{"compound": "HgSn₄SeTe₄", "space_group": "#107", "system": "lattice fixed to that of PbSn₄SeTe₄", "method": "DFT (PBEsol)", "remark": "doubtful", "electronic density of states near the Fermi level (within about 0.2 eV) [states/eV per atom]": 0.309}
{"compound": "cesium hexafluoroiodate(V) (CsIF₆)", "space_group": "#148", "method": "r2SCAN meta-GGA", "a-axis length [angstrom]": 7.996, "lattice constant c [angstrom]": 8.205, "crystallographic density D_x [g/cm^3]": 4.099, "mean distance to the closest neighbouring atom [angstrom]": 2.139}
{"compound": "HgInPTe", "space_group": "#160", "system": "+1.5% (10-10) biaxial strain", "method": "DFT (PBEsol)", "remark": "without LO-TO splitting", "highest optical phonon frequency at Γ [cm-1]": 285}
{"compound": "MnIn₂", "space_group": "#123", "method": "r2SCAN meta-GGA", "formation energy per atom [eV/atom]": 0.0}
{"compound": "NiAg7", "space_group": "Fm-3m", "method": "DFT (PBEsol)", "mean atomic volume [Å³/atom]": 16}
{"compound": "CoAl₅", "space_group": "#123", "method": "r2SCAN meta-GGA", "300 K lattice-scattering resistivity in the basal plane [micro-ohm cm]": 6.144, "phonon-induced electrical resistivity in the c direction at room temperature [micro-ohm cm]": 10.36, "e-ph coupling constant": 0.301, "conduction-electron mean free path at room temperature [nm]": 15.20}
{"compound": "ordered Ba₂Al₀.₅Ga₀.₅Te₄", "space_group": "#6", "method": "rev-vdW-DF2", "mean atomic volume [Å³/atom]": 37}
{"compound": "AgBiS", "space_group": "Pnma", "method": "PET-OMat-S (machine-learned potential)", "bulk modulus [GPa]": 33}
{"compound": "ordered InP₀.₈As₀.₂", "space_group": "#119", "method": "DFT-LDA", "elastic constant C13 [GPa]": 54.20, "elastic constant C33 [GPa]": 96.75, "elastic constant C44 [GPa]": 43.25, "Poisson's ratio ν_H in the Hill approximation": 0.294, "Vickers hardness H_V from an empirical formula [GPa]": 4.939, "polycrystalline P-wave velocity [km/s]": 4.712}
{"compound": "Ba₂Ge", "space_group": "#225", "method": "HSE06 hybrid DFT", "average electron effective mass [m_e]": 0.79}
{"compound": "Pd", "space_group": "Fm-3m", "system": "-1.6% uniaxial strain along [111]", "method": "optB88-vdW", "mean atomic volume [Å³/atom]": 15, "measured": "unstrained Pd (Fm-3m): volume = 14.71 Å³/atom (diffraction)"}
{"compound": "Mg₂Ag₆B", "space_group": "#225", "method": "r2SCAN meta-GGA", "formation energy per atom [eV/atom]": 0.1}
{"compound": "La₅Ag", "space_group": "#123", "method": "HSE12s", "calculated bandgap energy [eV]": 0.0}
{"compound": "Rb₂PdF₅", "space_group": "#123", "method": "SevenNet-l3i5 (machine-learned potential)", "lowest Γ-point phonon frequency excluding acoustic modes (imaginary reported as negative) [cm-1]": 42.40}
{"compound": "Zr₂CO", "space_group": "#166", "method": "DFT (PBEsol)", "formation energy per atom [eV/atom]": -1.9}
{"compound": "ordered Ge₀.₁₂₅Si₀.₈₇₅", "space_group": "#8", "system": "-0.8% (001) biaxial strain", "method": "PET-OMAD-S (machine-learned potential)", "remark": "without LO-TO splitting", "highest optical phonon frequency at Γ [cm-1]": 504}